First-principles data

Formula & Symmetry & Case & Theory & Remark & Result & experimental value \\
\hline
intermetallic CaZnSn & P6$_{3}$mc & under 1 GPa pressure & DFT (r2SCAN) & - & volume 23.2 Å³/atom & CaZnSn (P63mc) at ambient pressure: volume = 23.86 Å³/atom (diffraction) \\
Pb$_{3}$ZnS$_{2}$Se$_{2}$ & R3m & in the unit cell of Pb$_{3}$CdS$_{2}$Se$_{2}$ & TASK & - & computed band gap 1.62 eV & - \\
B5NAs4 & Imm2 & - & optB86b-vdW & doubtful: it includes the strain energy of another functional's geometry & formation energy 0.01 eV/atom & - \\
silver monofluoride & P6$_{3}$/mmc & +1.2% isotropic strain within the (0001) plane & DFT (LDA) & doubtful: it relaxed to a cell whose proportions differ from the given one's by over 8% & density of states within about 0.2 eV of the Fermi level 0.321 states/eV per atom; mean Fermi velocity 1.478 10⁵ m/s; energy relative to the unstrained cell 0.622 meV/atom; mean in-plane stress, positive in tension 0.981 GPa & - \\
intermetallic SrMgAu$_{2}$Ga$_{2}$ & P$\bar{3}$m1 & - & r²SCAN+SOC & - & volume 21.3 Å³/atom & - \\
intermetallic CaScAu$_{2}$Pb$_{2}$ & P$\bar{3}$m1 & - & PET-OMat-S (machine-learned potential) & without LO-TO splitting & highest zone-center phonon frequency 177 cm-1 & - \\
Hg$_{7}$S$_{6}$Se & R3m & in the unit cell of Cd$_{7}$S$_{6}$Se & DFT (r2SCAN) & - & mean distance to the nearest neighbour 2.551 Å; mean distance from the Hg site to its 4 nearest neighbours 2.562 Å & - \\
Pb$_{3}$Hg$_{2}$S$_{3}$Te$_{2}$ & R3m & - & DFT (r2SCAN) & doubtful: the gap is so narrow that the bands may be inverted & hole mass (harmonic mean over directions) 0.457 m_e & - \\
Sc3In3Al2N8 & P2/m & -1% uniaxial strain along [010] & DFT (PBEsol) & - & volume 11.0 Å³/atom & - \\
intermetallic Ir$_{2}$AgAuSn$_{8}$ & I4/mmm & [001], [100] shear strain component = +6.75% & MACE-MPA-0 (machine-learned potential) & without LO-TO splitting & highest zone-center phonon frequency 147 cm-1 & - \\
cotunnite (lead dichloride) & - & - & DFT (PBEsol) & - & lattice constant a 7.539 Å; lattice constant b 4.485 Å; lattice constant c 9.066 Å; density 6.025 g/cm³; mean distance to the nearest neighbour 2.849 Å & a = 7.605 Å (compiled crystal data, on the paper's own axes), density = 5.85 g/cm³ (293 K) \\
RbK2NaBr4 & P2/m & +3% biaxial strain in the (001) plane, other dimensions held & hybrid DFT (HSE06) & - & computed band gap 5.14 eV & - \\